Calculated properties

Compound	Space group	Case	measured	Theory	Result
aluminium sulphide	-	substitutional Zn on the Al site (ZnAl) (6-fold site) in a sheet, 1 in 8	-	EV93	net spin magnetic moment per cell 1 μ_B; maximum site-projected spin moment 0.195 μ_B
tetragonal Ag2GaBO4	I-4	-	-	HSE06	calculated band-gap energy 2.1 eV
tetragonal nickel monoboride (110) surface	I41/amd	5.2 Å film	-	TM	density of states N(E) averaged over approximately EF ± 0.2 eV 0.443 states/eV per atom
Te2Se	R3m	-	-	r2SCAN+D4	mean atomic volume 31 Å³/atom
rhombohedral BiSbTe3	R3m	two-dimensional crystal, 1 layer	-	r2SCAN+D3(BJ)	energy of cleavage 0.3 J m-2
trigonal AgInP2Se6	P-31c	two-dimensional crystal, 2 layers	-	rVV10	electron band mass 0.16 m_e
LaAlGeO5	C2/c	-	-	r2SCAN	calculated band-gap energy 4.3 eV
wurtzite GaP	P63mc	-	GaP (P63mc): band gap 2.19 eV (nanostructure, film, 10 K, photoluminescence excitation)	HSE06	calculated largest spacing between adjacent energy levels near the Fermi level 2.187 eV; calculated occupied-unoccupied gap 2.187 eV
hexagonal ScHfPd4Ga2	P-6m2	neutral vacant Ga site (VGa), 32-atom cell, from the pure elements	-	PBEsol	formation enthalpy 2.4 eV
trigonal MnFe2Ni (11-20) surface	P3m1	7.3 Å film	-	r2SCAN	E_surf 1.8 J m-2
monoclinic Ge3As2P	C2/m	two-dimensional crystal, 2 layers	-	HSE12s	VBM depth below vacuum 5.4 eV
rhombohedral silver indium ditelluride	R3m	-	AgInTe2 (I-42d): volume 33.02 Å³/atom (diffraction)	r2SCAN	mean atomic volume 34 Å³/atom